Simulation summary

1. Ti3NbO8 (space group P2/m), +1.5% biaxial strain in the (100) plane: rVV10 calculated bandgap 0.00 eV
2. hexagonal GaN (gallium nitride) (space group P6₃/mmc): PBE calculated bandgap 1.11 eV [measured: GaN (wurtzite, P63mc): band gap 3.51 eV (2 K)]
3. rhombohedral HfTiO₂ (space group R3̄m), at p = 15 GPa: r²SCAN calculated bandgap 0.00 eV
4. tetragonal BaSrHf₂O₆ (space group P4/mmm): HSE06@PBE calculated bandgap 5.47 eV
5. cubic Ba₂SbTaO₆ (space group Fm3̄m), at p = 10 GPa: PBEsol calculated bandgap 1.22 eV
6. rhombohedral copper scandium oxide: PBE calculated bandgap 2.27 eV [measured: optical gap 3.88 eV (3-layer polytype, powder, UV-vis absorption spectra)]
7. rhombohedral Sb₂SeTe₂ (space group R3m): GW (G0W0 from PBE) calculated bandgap 0.22 eV [measured: Sb2SeTe2 (alloy, R-3m): band gap 0.42 eV (98 K, FTIR)]
8. monoclinic GeSi₃C₆ (space group Cm), biaxially strained by +1% in the (001) plane: rSCAN calculated bandgap 0.00 eV
9. hexagonal ZrWC₂ (space group P6̄m2), (0001) in-plane biaxial strain of +2%, no out-of-plane cell relaxation: PBE calculated bandgap 0.00 eV
10. WSe₂ (tungsten diselenide), sheet, +4% in-plane biaxial strain: HSE06 calculated bandgap 1.63 eV
11. MgZnSe2 (space group P3m1), +0.75% uniaxial strain along [11-20]: HSE06@PBE calculated bandgap 2.46 eV
12. trigonal W₂N (ditungsten nitride) (space group P3̄1m), same cell size and shape as Nb₂N: PBEsol calculated bandgap 0.00 eV